First-principles data

YCuSi (P4/nmm, tetragonal), at 6 GPa by AM05 → cell volume per atom 17 Å3/atom [measured: YCuSi (P63/mmc) at ambient pressure: volume = 18.49 Å³/atom (diffraction)]
TaFe<sub>4</sub>Au (F-43m, cubic) by r2SCAN meta-GGA (remark: doubtful) → cell volume per atom 13 Å3/atom
MnB<sub>4</sub> (Immm, orthorhombic), +1.5% biaxial strain in the (001) plane by PET-OMat-S (machine-learned potential) → cell volume per atom 7 Å3/atom [measured: unstrained MnB4 (C2/m): volume = 7.33 Å³/atom (diffraction)]
PtGe3Ni2Si3 (Amm2), at 12 GPa by DFT (PBEsol) → cell volume per atom 13 Å3/atom
SbGaO3 (Cm) by MACE-MPA-0 (machine-learned potential) → cell volume per atom 14 Å3/atom
LuScMn4C4 (F222), +1.2% biaxial strain in the (001) plane by PET-MAD-S 1.6 (machine-learned potential) → cell volume per atom 11 Å3/atom
Ba5BiAsO2 (Cm) by HSE06 hybrid DFT → cell volume per atom 33 Å3/atom
Ag<sub>2</sub>GeTe<sub>3</sub> (Cmc2<sub>1</sub>, orthorhombic), -1.5% biaxial strain in the (100) plane by HSE06 hybrid DFT → cell volume per atom 31 Å3/atom
TiNi5Cu2 (I4/mmm), +1.6% biaxial strain in the (001) plane by HSE12 → cell volume per atom 11 Å3/atom
Ca<sub>2</sub>MgAsN (P4/mmm, tetragonal) by r2SCAN meta-GGA → cell volume per atom 19 Å3/atom
MgAu2Al (Fm-3m) by r2SCAN meta-GGA → cell volume per atom 17 Å3/atom
CrAg<sub>4</sub> (P-1, triclinic) by DFT (PBEsol) → cell volume per atom 16 Å3/atom
SrCa3Cu4 (P3m1), -1% uniaxial strain along [1-100] by DFT (PBEsol) → cell volume per atom 27 Å3/atom
LiO2Br (P42/ncm) by HSE06+D3 → cell volume per atom 14 Å3/atom
MnOs<sub>3</sub>Al<sub>2</sub> (Cmmm, orthorhombic), at 8 GPa by CHGNet 0.3.0 (machine-learned potential) → cell volume per atom 13 Å3/atom
As2Se3 (P-3m1) by HSE06+D3(BJ) → cell volume per atom 22 Å3/atom [measured: As2Se3 (P21/c): volume = 25.62 Å³/atom (diffraction)]
Ti<sub>2</sub>Mo<sub>2</sub>C<sub>3</sub>N (R-3m, rhombohedral) by vdW-DF2 → cell volume per atom 11 Å3/atom
LaHfNO2 (Pmma), at 2.5 GPa by r2SCAN meta-GGA → cell volume per atom 14 Å3/atom
HfNb<sub>2</sub>MoC<sub>4</sub> (C2/m, monoclinic), -1.5% uniaxial strain along [001] by DFT (PBEsol) → cell volume per atom 11 Å3/atom
CaTiPb<sub>2</sub>O<sub>6</sub> (F-43m, cubic) by r2SCAN meta-GGA → cell volume per atom 13 Å3/atom
UO<sub>3</sub> (P2<sub>1</sub>2<sub>1</sub>2<sub>1</sub>, orthorhombic) by PET-OMat-S (machine-learned potential) → cell volume per atom 14 Å3/atom [measured: UO3 (Pm-3m): volume = 17.82 Å³/atom (diffraction)]
Pd<sub>4</sub>In<sub>3</sub>Sn<sub>2</sub>Sb (P3m1, trigonal) by r2SCAN meta-GGA → cell volume per atom 21 Å3/atom
Zn<sub>2</sub>In<sub>2</sub>S<sub>5</sub> (R3m, rhombohedral) by SevenNet-l3i5+D3(BJ) (machine-learned potential) → cell volume per atom 22 Å3/atom [measured: volume = 22.00 Å³/atom (diffraction)]
Pd<sub>3</sub>In (Fm-3m, cubic) by optB86b-vdW → cell volume per atom 16 Å3/atom